Compound & Space group & Case & observed & Method & Remark & Result \\
\hline
CBiO3 & - & sheet & - & DFT (LDA) & - & calculated widest gap near the Fermi level 2.374 eV; calculated gap between filled and empty levels 2.374 eV \\
MnCs$_2$Cl$_4$ & C2/m, #12 & - & MnCs2Cl4 (α (low-temperature, K2NiF4 type), I4/mmm): ordered moment = 4.9 μB (for Mn, 4.2 K, neutron diffraction) & hybrid DFT (HSE06) & - & calculated widest gap near the Fermi level 5.419 eV; calculated gap between filled and empty levels 5.419 eV; largest spin moment on one atom 4.516 μB \\
ordered Mg$_{0.5}$Cd$_{0.5}$Se$_{0.75}$Te$_{0.25}$ & C2, #5 & - & - & HISS & - & calculated widest gap near the Fermi level 2.764 eV; calculated gap between filled and empty levels 2.764 eV \\
HfBaS$_3$ & Cmmm, #65 & Nb-for-Hf substitution (Nb$_{\mathrm{Hf}}$), 1 in every 6 substituted & - & PBE0 & doubtful & calculated widest gap near the Fermi level 1.450 eV \\
Ge2Sb4SeTe7 & Pm & Hg substituting for Sb (site 3 of 4), 1 in 8 & - & DFT (LDA) & - & calculated widest gap near the Fermi level 0.221 eV; calculated gap between filled and empty levels 0.000 eV \\
AlGa$_5$N$_3$Sb$_3$ & Cm, #8 & - & - & hybrid DFT (HSE06) & - & calculated widest gap near the Fermi level 0.421 eV; calculated gap between filled and empty levels 0.421 eV \\
BeCdZnTe3 & P3m1 & - & - & DFT (r2SCAN) & - & calculated widest gap near the Fermi level 1.667 eV; calculated gap between filled and empty levels 1.667 eV \\
chalcopyrite AgAlSe2 & I-42d & Co substituting for Al, 25% Co & undoped AgAlSe2 (I-42d): band gap = 2.5 eV & r2SCANh & doubtful: the moment doesn't fit the electron count, so bands are partly filled on this k-mesh & calculated widest gap near the Fermi level 1.715 eV; calculated gap between filled and empty levels 0.000 eV; net spin moment of the cell 2.5 μB; largest spin moment on one atom 2.424 μB \\